Calculated properties

| formula | space group | system | theory | remark | result | measured |
|---|---|---|---|---|---|---|
| orthorhombic SnHfO₄ | Cmmm | - | PBE | - | computed direct gap E_g,dir 2.152 eV | - |
| B2 iron monoaluminide | - | - | PW91 | - | compression modulus 178 GPa | bulk modulus = 138 GPa (298 K, isothermal) |
| GaAlNP | P3m1 | -3% biaxial strain in the (0001) plane, other dimensions held | LDA | without LO-TO splitting | highest phonon wavenumber at q = 0 (without LO–TO splitting) 720 cm-1 | - |
| TaMn2 | P63/mmc | - | PBEsol | - | mean atomic volume 13 Å^3/atom | volume = 13.26 Å³/atom (diffraction) |
| monoclinic ZrSiP₂I₂ | Pm | at 0.5 GPa | r2SCAN+D3(BJ) | - | a-axis lattice constant 6.675 angstrom; b 3.707 angstrom; unit-cell edge length c 7.088 angstrom; theoretical density 4.130 g/cm³; mean nearest-neighbour (NN) spacing 2.465 angstrom; average Zr-site bond length (8 nearest neighbors) 2.853 angstrom | - |
| monoclinic In₂GaN₃ | Cm | +2.4% uniaxial strain along [001], other dimensions held | PET-MAD-S 1.6+D3(BJ) (machine-learned potential) | - | strain energy per atom 6.039 meV atom⁻¹; uniaxial stress (+ tensile, − compressive) 5.702 GPa | - |
| trigonal PdNi₃Si₂ | P3̄m1 | at 1.5 GPa | PBE | - | mean atomic volume 12 Å^3/atom | - |
| trigonal Au₇In₃Sn₂Bi₃ | P3m1 | -1.5% biaxial strain in the (0001) plane, other dimensions held | PBE | - | DOS within ~0.4 eV of E_F 0.417 states/eV per atom; strain energy per atom 5.105 meV atom⁻¹; half-trace of the in-plane stress tensor (compression negative) -2.148 GPa | - |
| Zr3HfO8 | Pmm2 | - | PBEsol | doubtful | m_h* (harmonic average over directions) 1.659 mₑ | - |
| half-Heusler MnPtSn | - | -1% biaxial strain in the (111) plane | PBE | - | computed bandgap energy 0.0 eV | - |
| cubic Cs₄ZnCl₆ | Im3̄m | +3% uniaxial strain along [001] | PBEsol | - | theoretical density 3.011 g/cm³; mean nearest-neighbour (NN) spacing 2.815 angstrom; shortest bond length from Cs to its first coordination sphere 3.363 angstrom; distance from Cs to its farthest first-shell neighbor 3.429 angstrom; mean transverse strain ε_trans -0.797 % | - |
| TaW2SiGe5 | Cm | - | PBE | doubtful: it includes the strain energy of another functional's geometry | ΔH_f 0.0 eV atom⁻¹ | - |
| orthorhombic CuFeGe₂O₆ | C222 | - | PBE+U | - | mean atomic volume 16 Å^3/atom | - |
| Sr3HfZr2O9 | P4/mmm | +1% uniaxial strain along [001] | r2SCAN | - | mean transverse strain ε_trans -0.181 % | - |
| 18H-SiC | P3m1 | +2% biaxial strain in the (11-20) plane, other dimensions held | PBEsol | - | mean nearest-neighbour (NN) spacing 1.904 angstrom; shortest bond length from Si to its first coordination sphere 1.903 angstrom; distance from Si to its farthest first-shell neighbor 1.930 angstrom | - |
| trigonal IrCo₂Si₆ | P3̄m1 | - | SevenNet-0 (machine-learned potential) | - | mean atomic volume 14 Å^3/atom | - |
| Ge2Ga2Se5 | P-3m1 | at 2 GPa | rev-vdW-DF2 | - | DOS within ~0.2 eV of E_F 0.183 states/eV per atom | - |
| trigonal In₂NP | P3m1 | -0.8% biaxial strain in the (10-10) plane | LDA | - | mean atomic volume 20 Å^3/atom | - |
| tetragonal titanium dioxide | P4₂/nmc | - | PBE | doubtful | min. optical phonon freq. at Γ (imag. as negative) -49.19 cm-1 | - |
| LuYAu6 | R-3m | - | PBEsol | - | theoretical density 15.63 g/cm³; mean nearest-neighbour (NN) spacing 2.901 angstrom; a-axis lattice constant 4.769 angstrom; unit-cell edge length c 23.39 angstrom; average Au-site bond length (first coordination sphere) 3.008 angstrom | - |
| VSi | Fm-3m | - | PBEsol | - | mean atomic volume 14 Å^3/atom | - |
| ScInO3 | R32 | - | PBE | - | electron effective mass m* 0.36 mₑ | - |
| tetragonal ordered Sc₀.₆In₀.₂Ga₀.₂N | I4mm | -0.5% uniaxial strain along [001] | PBEsol | - | strain energy per atom 0.280 meV atom⁻¹; uniaxial stress (+ tensile, − compressive) -1.384 GPa | - |
| tetragonal ZnLa₂O₄ | I4/mmm | +2.25% shear strain between [110] and [001] | PBE | - | m_h* (harmonic average over directions) 0.678 mₑ | - |
| TlInAsI | Fmmm | - | PET-OMat-S (machine-learned potential) | without LO-TO splitting | highest phonon wavenumber at q = 0 (without LO–TO splitting) 203 cm-1 | - |
| rhombohedral ordered NaTa₀.₅Nb₀.₅O₃ | R3 | -2% biaxial strain in the (0001) plane | HSE06@PBE | - | computed direct gap E_g,dir 6.315 eV | - |
| trigonal bismuth scandate | P3m1 | - | PBEsol | without LO-TO splitting | highest phonon wavenumber at q = 0 (without LO–TO splitting) 523 cm-1 | - |
| orthorhombic Cu₂ZnPbS₄ | Pmn2₁ | - | PET-OMAD-S (machine-learned potential) | - | shear modulus (VRH average) 22.27 GPa; VRH-averaged elastic modulus E 60.25 GPa; energy difference ΔE with respect to the I4̄ phase 7.35 meV atom⁻¹; VRH Poisson's ratio 0.353; isotropic aggregate V_P 4.242 km s⁻¹; transverse elastic wave velocity in the polycrystal 2.023 km s⁻¹ | - |
| monoclinic InCu₇O₄ | C2/m | -3% biaxial strain in the (001) plane, other dimensions held | MACE-MPA-0 (machine-learned potential) | - | strain energy per atom 12.66 meV atom⁻¹; half-trace of the in-plane stress tensor (compression negative) -5.119 GPa | - |
| hexagonal Mn₃CrGeO₇ | P6₃ | - | r2SCAN | - | maximum local spin moment 4.400 μB | - |
| monoclinic Ti₂N₂O | Cc | - | PBEsol | - | electron effective mass m* 1.30 mₑ | - |
| hexagonal Mn₃Co₃AsP₂ | P6̄2m | - | PBE | - | theoretical density 7.437 g/cm³; mean nearest-neighbour (NN) spacing 2.305 angstrom; a-axis lattice constant 5.911 angstrom; unit-cell edge length c 3.531 angstrom; average Co-site bond length (12 nearest neighbors) 2.572 angstrom | - |